First-principles data

| compound | space group | case | measured | method | remark | result |
|---|---|---|---|---|---|---|
| wurtzite ZnSe | P63mc | - | ZnSe (zincblende, F-43m): hole mass 0.6 m_e (300 K) | MS2 | - | hole effective mass (harmonic mean over directions) 0.315 m_e |
| TiTaCN | P4/mmm | - | - | PBEsol | without LO-TO splitting | ω_max(Γ) 632 cm⁻¹ |
| C₂HfSi | #160 | +1% biaxial strain in the (0001) plane | - | HSE06@PBE | - | calculated Eg^dir 2.160 eV |
| Pt2Si | I4/mmm | - | - | PBEsol | - | bulk modulus B0 231 GPa |
| Be₃HgS₄ | #215 | - | - | PBEsol | - | static εr 10 |
| rutile-type iridium(IV) oxide | - | at 4.5 GPa | - | PBEsol | - | relative volume variation -1.478 % |
| blue gold (AuIn₂) | - | +0.5% uniaxial strain along [001] | unstrained AuIn2 (Fm-3m): density 10.3 g/cm³ | PBEsol | - | mass density 10.11 g/cm^3; mean distance to the closest neighbouring atom 2.834 Å; shortest Au–neighbor distance in the first coordination shell 2.834 Å; d_max from Au to its first coordination shell 2.834 Å; mean transverse normal strain -0.224 % |
| silver aluminium oxide (AgAlO₂) | #194 | - | volume 11.09 Å³/atom (diffraction) | PET-OMat-S (machine-learned potential) | - | volume per atom 11 Å³ per atom |
| zinc-blende gallium monoarsenide | - | +1.5% biaxial strain in the (111) plane | unstrained GaAs (sphalerite, F-43m): band gap 1.42 eV (298 K) | HSE06@PBE | - | calculated bandgap 0.7 eV |
| rock-salt stannous telluride | #225 | - | volume 31.45 Å³/atom (diffraction) | MS2 | - | volume per atom 31 Å³ per atom |
| ZnSiN2 | R3m | - | - | r²SCAN | - | calculated bandgap 1.1 eV |
| ScAuGe | P63mc | +1% biaxial strain in the (0001) plane | - | r²SCAN | - | calculated bandgap 0.0 eV |
| ZrVC2 | R3m | - | - | PBEsol | - | elastic stiffness constant C13 130.4 GPa; elastic stiffness constant C33 281.2 GPa; elastic stiffness constant C44 34.84 GPa; Poisson's ratio (Hill) 0.377; longitudinal sound velocity vl (polycrystalline) 6.874 km s⁻¹; isotropic aggregate VS 3.052 km s⁻¹ |
| AlRuTi₂ | #123 | - | - | PBEsol | - | mass density 6.239 g/cm^3; mean distance to the closest neighbouring atom 2.660 Å; unit-cell parameter a 3.113 Å; lattice constant c 6.147 Å; Al-site bond length averaged over the 8 nearest neighbours 2.737 Å |
| NiP₄Si₃ | #121 | +2% biaxial strain in the (001) plane | - | LDA | - | E(ε) − E(0) 7.176 meV atom⁻¹; mean in-plane stress σ∥ (positive = tensile) 3.447 GPa |
| C₂VW | #187 | - | - | PBEsol | without LO-TO splitting | ω_max(Γ) 744 cm⁻¹ |